Calculated properties

Task: estimate the DFT (r2SCAN) result for Co4Mn4CN (P4/mmm) (at 1.5 GPa).
Answer: density of states at the Fermi level 0.348 states/eV per atom, spin polarization near EF -25.27 % and maximum site-projected spin moment 3.029 Bohr magnetons

When unstrained Si3N4 (amorphous) is measured, the band gap is 5.0 eV (approximate value).
Q: What does HSE06@PBE give for beta-silicon nitride (-1.5% uniaxial strain along [0001])?
A: The calculated band gap is 5.99 eV.

Task: estimate the DFT (PBEsol) result for ThB2C (R-3m) (remark: without LO-TO splitting).
Answer: highest-frequency Γ mode without LO–TO splitting 1347 cm^-1

In the lab, unstrained TiO2 (rutile, P42/mnm) shows a highest zone-centre phonon of 826 cm⁻¹ (Raman).
Task: estimate the DFT (PBE) result for titania (TiO2) (P3221) (on the lattice of SnO2) (remark: without LO-TO splitting).
Answer: highest-frequency Γ mode without LO–TO splitting 941 cm^-1

When BaTiO3 (Pm-3m) is measured, the density is 6.017 g/cm³ (cubic, above 393 K) and a = 4 Å (cubic perovskite, approximate).
Task: estimate the DFT (PBEsol) result for cubic barium titanium oxide (started as Pmmm).
Answer: crystal density 6.181 g/cm^3, nearest-neighbor distance averaged over all atoms 2.150 Å, unit-cell edge length a 3.972 Å and shortest Ti nearest-neighbor distance 1.986 Å

Q: What does DFT (PBEsol) give for Zr2SiGeO8 (Cm) (remark: doubtful)?
A: The mh* (harmonic average over directions) is 8.631 m0.

Task: estimate the DFT (PBEsol) result for In4AlP5 (R3m).
Answer: mh* (harmonic average over directions) 0.173 m0

Q: What does DFT (PBEsol) give for Na2NBr (P-6m2)?
A: The density of states within about 0.2 eV of the Fermi energy is 0.284 states/eV per atom.

In experiments on SnO2 (P42/mnm) at ambient pressure, the volume is 11.92 Å³/atom (diffraction).
Q: What does rigid-ion Morse (force field) give for pyrite-type stannic oxide (at 2 GPa)?
A: The average volume per atom is 11.0 Å³/atom.

Measurements on SrIBr (Pnma) at ambient pressure find an optical gap of 5.7 eV (78 K).
Task: estimate the LAK result for strontium bromide iodide (SrIBr) (P4/nmm) (at 1 GPa).
Answer: calculated band gap 3.47 eV

Task: estimate the DFT (PBE) result for HfNF (F-43m).
Answer: average volume per atom 11.6 Å³/atom

Experimentally, Zn3Nb (Pm-3m) has a volume of 15.22 Å³/atom (diffraction).
Q: What does DFT (LDA) give for L12 Zn3Nb (Pm-3m)?
A: The average volume per atom is 13.9 Å³/atom.

Q: What does DFT (PBEsol) give for GaIn4P5 (Imm2) (+3% uniaxial strain along [001])?
A: The mh* (harmonic average over directions) is 0.116 m0, the strain energy Es is 4.386 meV/atom and the uniaxial stress σ (positive in tension) is 2.012 GPa.

When Al0.75Ga0.25N (alloy, wurtzite, P63mc) is measured, the band gap is 5.25 eV (film, 300 K, deep-UV photoluminescence).
Task: estimate the revPBE result for Al3GaN4 (P3m1).
Answer: calculated Eg (direct) 3.208 eV

Task: estimate the DFT (PBE) result for In2Cd3 (P-3m1).
Answer: average volume per atom 26.8 Å³/atom

Q: What does DFT (PBEsol) give for Sn2Ag3Au3 (P-6m2)?
A: The calculated band gap is 0.00 eV.

Task: estimate the DFT (PBE) result for Y3Si6N11 (P4bm).
Answer: mh* (harmonic average over directions) 1.594 m0

Q: What does vdW-DF-C09 give for VSr3O4 (Pm-3m)?
A: The magnetic moment per atom is 0.00 μB/atom.

Q: What does AM05 give for GeZn2O4 (I-42m)?
A: The E_f is -1.47 eV per atom.

Q: What does PBE+D3(BJ) give for GaAl2In9Te3Se9 (P31m)?
A: The unit-cell edge length a is 6.994 Å, the unit-cell edge length c is 16.91 Å, the crystal density is 5.219 g/cm^3, the nearest-neighbor distance averaged over all atoms is 2.655 Å, the shortest bond length from Ga to its first coordination sphere is 2.629 Å and the longest Ga–X distance (X = first-shell neighbor) is 2.692 Å.

Q: What does PW91 give for NbTaAg2O6 (C2/c)?
A: The electron effective mass m* is 0.81 m0.

Task: estimate the DFT (LDA) result for NiMn2SSe2 (P3m1) (remark: doubtful: it includes the strain energy of another functional's geometry).
Answer: E_f -0.19 eV per atom

Q: What does DFT (PBE) give for GeSi3 (R3m)?
A: The calculated band gap is 0.52 eV.

Measurements on PbCu2O2 (C2/c) find a volume of 15.08 Å³/atom (diffraction).
Task: estimate the DFT (PBE) result for PbCu2O2 (C2/c).
Answer: average volume per atom 15.8 Å³/atom